Computed values

CoGa2O4 (Imma) / PBE0 (remark: of the electrons alone, at long wavelengths) / optical refractive index: 1.97 / birefringence: 0.0195 [lab value: CoGa2O4 (spinel, Fd-3m): refractive index 2.212 (single crystal, at 300 nm, ellipsometry)]
MgAl₂O₄ spinel (Fd3̄m, #227) / BLYP (remark: of the electrons alone, at long wavelengths) / optical refractive index: 1.74 / birefringence: 0.000 [lab value: refractive index 1.718 (spinel, isotropic)]
scheelite-type SrMoO4 (I41/a) / r²SCANh (remark: of the electrons alone, at long wavelengths) / optical refractive index: 1.83 / birefringence: 0.000566 [lab value: refractive index 1.94 (scheelite, single crystal)]
wolframite-type MnMoO₄ (P2/c, #13) / HSE06+D3 (remark: D3 may have made this false; of the electrons alone, at long wavelengths) / optical refractive index: 2.33 / birefringence: 0.216 [lab value: MnMoO4 (C2/m): refractive index 2.11 (mean index, strongly birefringent)]
green phase BaTm₂CuO₅ / revPBE (remark: of the electrons alone, at long wavelengths) / optical refractive index: 2.49 / birefringence: 0.510
cubic perovskite BaSnO₃ / PBE0 (remark: of the electrons alone, at long wavelengths) / optical refractive index: 2.02 / birefringence: 0.000 [lab value: refractive index 2.35 (single crystal, at 355 nm, melt-grown, ellipsometry)]
weissbergite (TlSbS₂) (P1̄, #2) / r²SCAN0 (remark: of the electrons alone, at long wavelengths) / optical refractive index: 2.68 / birefringence: 0.544
LiGaO2 (Pna21) / HSE06+D3 (remark: of the electrons alone, at long wavelengths) / optical refractive index: 1.73 / birefringence: 0.0280 [lab value: refractive index 1.7477 (single crystal, at 500 nm, least principal value)]
rock-salt LiBr (Fm3̄m, #225) / PBEsol (remark: of the electrons alone, at long wavelengths) / optical refractive index: 1.89 / birefringence: 0.000 [lab value: refractive index 1.784 (NaCl type, at 589 nm, 291 K)]
I1 In1 (Cmcm, #63) / revPBE (remark: it relaxed far from the starting structure; of the electrons alone, at long wavelengths) / optical refractive index: 1.99 / birefringence: 0.625
columbite CaNb₂O₆ / PBEsol (remark: of the electrons alone, at long wavelengths) / optical refractive index: 2.18 / birefringence: 0.136 [lab value: refractive index 2.19 (along c, immersion in S-Se melts)]
Cl1 Na1 O3 (P2₁3, #198) / RPBE (remark: of the electrons alone, at long wavelengths) / optical refractive index: 1.48 / birefringence: 0.000 [lab value: refractive index 1.513 (at 656.3 nm, 298 K)]
kotoite-type Ni₃(BO₃)₂, geometry: r2SCAN-rVV10 / HSE06 (remark: on the structure from r²SCAN+rVV10, of the electrons alone, at long wavelengths) / optical refractive index: 1.90 / birefringence: 0.0573
bixbyite In2O3 (Ia-3) / r²SCANh (remark: of the electrons alone, at long wavelengths) / optical refractive index: 2.02 / birefringence: 0.000 [lab value: refractive index 2.043 (single crystal, at 800 nm)]
chalcopyrite ZnSiP2 (I-42d) / r2SCAN (remark: of the electrons alone, at long wavelengths) / optical refractive index: 3.06 / birefringence: 0.0211 [lab value: refractive index 3.06 (at 900 nm, in the basal plane, 300 K), size of the birefringence 0.007 (at 2066 nm, 300 K)]
cubic perovskite SrGeO₃ / r2SCAN (remark: of the electrons alone, at long wavelengths) / optical refractive index: 2.07 / birefringence: 0.000
inverse perovskite LiBaF₃ / r²SCANh (remark: of the electrons alone, at long wavelengths) / optical refractive index: 1.56 / birefringence: 0.000 [lab value: refractive index 1.5 (at 589 nm)]
zinc-blende ZnSe (F4̄3m, #216), at the r²SCAN equilibrium geometry / r²SCAN with independent particles and G0W0's gap, at long wavelengths / optical refractive index: 2.41 / birefringence: 0.000 [lab value: refractive index 2.6 (cubic, single crystal, at 633 nm)]
Ca4GdO(BO3)3 (Cm) / PBEsol (remark: of the electrons alone, at long wavelengths, on the crystal relaxed again in that) / optical refractive index: 1.82 / birefringence: 0.0339 [lab value: size of the birefringence 0.035 (single crystal, at 532 nm)]
CsCl-type CsI / r2SCAN (remark: of the electrons alone, at long wavelengths) / optical refractive index: 1.76 / birefringence: 0.000 [lab value: refractive index 1.74 (infrared)]
CdCl2-type CoCl₂ (R3̄m, #166) / PBE0 (remark: of the electrons alone, at long wavelengths) / optical refractive index: 1.72 / birefringence: 0.270 [lab value: refractive index 1.51 (at 630 nm)]
Br1 In1 (Cmcm, #63) / RPBE (remark: it relaxed far from the starting structure; of the electrons alone, at long wavelengths) / optical refractive index: 1.89 / birefringence: 0.377
ErFeO3 (Pnma) / HSE06+D3 (remark: of the electrons alone, at long wavelengths) / optical refractive index: 2.23 / birefringence: 0.0558
Ba3 O13 V4 (C2/c, #15) / r²SCAN0 (remark: of the electrons alone, at long wavelengths) / optical refractive index: 1.75 / birefringence: 0.0430
1T-ZrS₂ (P3̄m1, #164), r2SCAN-D4 optimized structure / r2SCAN (remark: of the electrons alone, at long wavelengths) / optical refractive index: 2.81 / birefringence: 0.871 [lab value: refractive index 3.14 (in the basal plane)]
Ba1 O5 Y2 Zn1 (Pnma, #62) / LDA (remark: of the electrons alone, at long wavelengths) / optical refractive index: 2.15 / birefringence: 0.0238
CuN3 (I41/a) / PBE0 (remark: of the electrons alone, at long wavelengths) / optical refractive index: 1.76 / birefringence: 0.782
spinel CoCr2O4 (Fd-3m), on the r2SCAN+U structure / PBEsol (remark: on the structure from r²SCAN+U, of the electrons alone, at long wavelengths) / optical refractive index: 3.98 / birefringence: 0.000
Ga2 S4 Sr1 (Fddd, #70) / PBE+D3 (remark: of the electrons alone, at long wavelengths) / optical refractive index: 2.33 / birefringence: 0.253
ilmenite-type NiTiO₃ / HSE06 (remark: of the electrons alone, at long wavelengths) / optical refractive index: 2.25 / birefringence: 0.147
Y3Fe5O12 (Ia-3d) / PBEsol (remark: of the electrons alone, at long wavelengths) / optical refractive index: 3.29 / birefringence: 0.000 [lab value: refractive index 2.22 (single crystal, at 1153 nm)]
double perovskite Ca₂AlTaO₆ / revPBE+D3 (remark: of the electrons alone, at long wavelengths) / optical refractive index: 2.07 / birefringence: 0.0166